| formula | space group | measured | functional | remark | calculated band gap [eV] |
|---|---|---|---|---|---|
| Li4BaSrTe4 | P2/m | - | HSEsol | - | 2.8 |
| rhombohedral perovskite CsGeCl3 | - | - | HSE06 | - | 2.8 |
| Pb2GaCl7 | P31m | - | HSE06 | - | 4.3 |
| NaZnP | P4/nmm | - | DD-RSH-CAM with spin-orbit coupling | - | 2.2 |
| ZnBeF4 | I41/a | - | HSE06 | - | 8.0 |
| Rb2MgGeTe4 | I-42m | - | HSE06 | - | 1.5 |
| Cs3AgI4 | I-43m | - | an optimally tuned hybrid with spin-orbit coupling | - | 5.2 |
| Y3IrAl5 | P-62m | - | r²SCAN | - | 0.0 |
| K3Li(NO3)4 | R3 | - | r2SCANh | - | 4.9 |
| LiBe2(BO3)F2 | P1 | - | HSE06 | - | 8.5 |
| YTaBr8 | I-4 | - | r2SCAN+rVV10 | - | 1.3 |
| AgSn3SbTe5 | Cm | - | r2SCAN+rVV10 | - | 0.0 |
| Ba2AuBi | I4/mmm | - | HSE06 | - | 0.4 |
| NaLiS | P-43m | - | r2SCANh | - | 4.3 |
| Li3TaSe4 | P-43m | - | HSE06 | - | 3.5 |
| Rh7B2 | C2/m | - | r²SCAN | - | 0.0 |
| Cu2HgHfTe4 | P-42m | - | r2SCAN+D3 | - | 0.8 |
| Bi2Th3O8I2 | I4/mmm | - | DD-r2SCANH with spin-orbit coupling | - | 2.3 |
| Cs2ZnSnS4 | C2 | - | HSE06 | - | 3.6 |
| TlHgO2Cl | C2/m | - | HSE06 | - | 1.8 |
| YAg2Ge2 | I4/mmm | - | r²SCAN | - | 0.0 |
| CaPbF6 | R-3 | - | r2SCAN+rVV10 | - | 4.4 |
| LiLu2NbO6 | Pnnm | - | HSE06 | - | 5.0 |
| BaCuTeF | P4/nmm | band gap 2.3 eV (P4/nmm, 298 K, bulk) | HSE06 | - | 1.9 |
| Cs4RbI5 | I4/m | - | r²SCAN | - | 4.5 |
| TmB2C2 | P4/mbm | - | PBE | 4f levels left out | 0.0 |
| KHgCl3 | Pm-3m | - | HSEsol | - | 0.4 |
| Ag6O(AsO4)2 | I4/mmm | - | r²SCAN | - | 0.0 |
| γ′-Fe3PdN | - | - | r²SCAN | - | 0.0 |
| tetragonal Sr2CaWO6 | - | Sr2CaWO6 (P21/c): optical gap 3.6 eV (at room temperature, from the onset of optical absorption) | HSE06 | - | 4.6 |
| BaF2 | P-62m | BaF2 (Fm-3m): band gap 10.5 eV | HSE06 | - | 8.4 |
| U2CAs | R-3m | - | r²SCAN | - | 0.0 |